According to vdW-DF3-opt1, chromium tetraboride (CrB4) (space group Immm, orthorhombic) has a volume of 7 Å³/atom. Measurements on it find a volume of 7.48 Å³/atom (293 K, diffraction).
According to HSE06, LiTiRhPb (space group F-43m, cubic) has a computed smallest direct gap of 1.967 eV.
According to r²SCAN, CdInPSe (space group R3m) (-1.5% uniaxial strain along [0001]) has a lattice constant a of 4.247 Å, a lattice constant c of 20.74 Å, a density of 5.184 g/cm³, a mean distance to the nearest neighbour of 2.563 Å, a shortest distance from P to its first shell of neighbours of 2.527 Å and a longest distance from P to its first shell of neighbours of 2.557 Å.
According to PBEsol, B3As2Sb (space group P-4m2, tetragonal) has a computed smallest direct gap of 0.567 eV.
At the HSE12s level, Co2MnAl (space group P4/mmm, tetragonal) (remark: doubtful) shows a volume of 14 Å³/atom.
According to PBEsol, Ti2In (space group Cmcm) (remark: without LO-TO splitting) has a top optical phonon of 268 cm-1.
At the SevenNet-0 (machine-learned potential) level, Hg3ZnSTe3 (space group R3m) shows a volume of 33 Å³/atom.
According to HSE06, KLiZnSe2 (space group I-4m2, tetragonal) (in the unit cell of KLiZnS2) has a computed smallest direct gap of 3.300 eV.